First-principles data

crystal & space group & case & theory & result & experimental value \\
\hline
Mg4SnGe & P4/mmm & - & GGA-PBEsol & K$_{0}$ 48 GPa & - \\
SnSiO4 & I41md & - & LDA & conduction-band effective mass 0.30 mₑ & - \\
zinc blende GaSb & F$\bar{4}$3m & +3% uniaxial strain along [001] & GGA-PBEsol & K$_{0}$ 49 GPa & unstrained GaSb (zincblende, F-43m): bulk modulus 56.3 GPa \\
rock salt MgS & Fm$\bar{3}$m & - & vdW-DF-cx & volume per atom 18.0 Å³/atom & volume 17.61 Å³/atom (diffraction) \\
NiRhAl$_{2}$ & P4/mmm & - & GGA-PBE & minimum optical phonon frequency ω$_{min}$ at the Γ point (imaginary modes negative) 145.7 cm⁻¹ & - \\
K$_{2}$ZnF$_{4}$ & I4/mmm & - & HSE06@PBE & calculated lowest direct bandgap 8.040 eV & - \\
YPS$_{4}$ & I$\bar{4}$ & on the lattice of InPS4 & RPBE & orientationally averaged effective hole mass (harmonic average) 1.621 mₑ & - \\
sphalerite-type CdTe & - & +2% biaxial strain in the (001) plane & GGA-PBEsol & D$_{calc}$ 5.756 g/cc; ⟨d$_{NN}$⟩ 2.824 angstrom; minimum distance from Te to its nearest neighbors 2.824 angstrom; longest Te–X distance (X = first-shell neighbor) 2.824 angstrom; lattice strain perpendicular to the (001) planes -2.746 % & unstrained CdTe (cubic, F-43m): density 5.85 g/cm³ \\